Simulation summary

Calculations on As2BeSi5 (P-4m2, tetragonal) with r2SCAN yield a total magnetic moment per atom of 0.00 μ_B/atom.
Calculations on RhRuScTe2Zr (R3m, rhombohedral) with PBEsol yield a total magnetic moment per atom of 0.00 μ_B/atom.
Calculations on CsKN16Sc8YZr5 (P2/m, monoclinic) with r2SCAN yield a total magnetic moment per atom of 0.00 μ_B/atom.
Calculations on Cu2SiF6 (I4/m) with r²SCAN+U yield a total magnetic moment per atom of 0.00 μ_B/atom.
Calculations on CsPr5Ru9Ir3Si10Sb2 (Pmm2) with r2SCAN (remark: 4f moments left out) yield a total magnetic moment per atom of 0.00 μ_B/atom.
Calculations on Ca3Mg3O12Te2 (P1, triclinic) with r²SCAN+rVV10 yield a total magnetic moment per atom of 0.00 μ_B/atom.
Calculations on I3KP2Sr4 (Immm, orthorhombic) with r2SCAN yield a total magnetic moment per atom of 0.00 μ_B/atom.
With r2SCAN, we obtain for La13Nd6O28 (R-3m, rhombohedral) (remark: 4f moments left out) a total magnetic moment per atom of 0.00 μ_B/atom.
With r2SCAN, we obtain for Ca2Mg2O12Si3Zr (I41/acd, tetragonal) a total magnetic moment per atom of 0.00 μ_B/atom.
With r²SCAN+rVV10, we obtain for Ca2Cs7H11 (I4/mmm, tetragonal) a total magnetic moment per atom of 0.00 μ_B/atom.
With r²SCAN+rVV10, we obtain for GeSrTe2 (R-3m, rhombohedral) a total magnetic moment per atom of 0.00 μ_B/atom.
With r2SCAN, we obtain for Al2MnNi (P-3m1, trigonal) a total magnetic moment per atom of 0.00 μ_B/atom. Measurements on Ni0.5Mn0.5Al (alloy, Pm-3m) find a saturation moment per atom of 0.385 μB (4 K, vibrating sample magnetometry).
Calculations on CuMn2Te6 (Pbca, orthorhombic) with r2SCAN yield a total magnetic moment per atom of 0.00 μ_B/atom.
With r²SCAN+rVV10, we obtain for C16Ca4Hg2NaTl (P-3m1, trigonal) a total magnetic moment per atom of 0.00 μ_B/atom.
With r²SCAN+U, we obtain for Ti3V5O16 (Cm) a total magnetic moment per atom of 0.21 μ_B/atom.
With r2SCAN, we obtain for CsCdAl2P3 (Ama2) a total magnetic moment per atom of 0.00 μ_B/atom.
With r²SCAN+rVV10, we obtain for Al2AuTe4 (P-3m1, trigonal) a total magnetic moment per atom of 0.00 μ_B/atom.
Calculations on Hf4Mo4Pb3Ta2 (P4/mmm, tetragonal) with r2SCAN yield a total magnetic moment per atom of 0.00 μ_B/atom.
With r²SCAN+rVV10, we obtain for CaN2Sn (I-42d, tetragonal) a total magnetic moment per atom of 0.00 μ_B/atom.
Calculations on BiHf8O32Zr7 (Cmm2, orthorhombic) with r2SCAN yield a total magnetic moment per atom of 0.00 μ_B/atom.
Calculations on InGa2AlO6 (Pna21) with r²SCAN+rVV10 yield a total magnetic moment per atom of 0.00 μ_B/atom.
With r2SCAN, we obtain for AlLiN4SiSn (Pc, monoclinic) a total magnetic moment per atom of 0.00 μ_B/atom.
With r²SCAN+rVV10, we obtain for Bi2GaO9VZr (Cm, monoclinic) a total magnetic moment per atom of 0.00 μ_B/atom.
With r2SCAN, we obtain for Be17Y2 (R-3m, rhombohedral) a total magnetic moment per atom of 0.00 μ_B/atom.
Calculations on PbBi25MnThSe18S3 (P1) with r²SCAN+rVV10 (remark: the magnetic order is undecided) yield a total magnetic moment per atom of 0.10 μ_B/atom.
Calculations on Ga4MoTi3 (I4/mmm, tetragonal) with PBEsol yield a total magnetic moment per atom of 0.00 μ_B/atom.
With vdW-DF3-opt2, we obtain for Ge4S5Tl2 (P21/c, monoclinic) a total magnetic moment per atom of 0.00 μ_B/atom.
Calculations on Bi2Ca6S9 (C2/c, monoclinic) with r2SCAN yield a total magnetic moment per atom of 0.00 μ_B/atom.
Calculations on Bi3Ga2O9Rh (P-3, trigonal) with HSE06+D3 yield a total magnetic moment per atom of 0.00 μ_B/atom.
With HSEsol, we obtain for Ag2S (Cmcm, orthorhombic) a total magnetic moment per atom of 0.00 μ_B/atom.
With r2SCAN, we obtain for Au17In9NiSn9 (P31m, trigonal) a total magnetic moment per atom of 0.00 μ_B/atom.
Calculations on AlInO6W (P321, trigonal) with r²SCAN+rVV10 yield a total magnetic moment per atom of 0.00 μ_B/atom.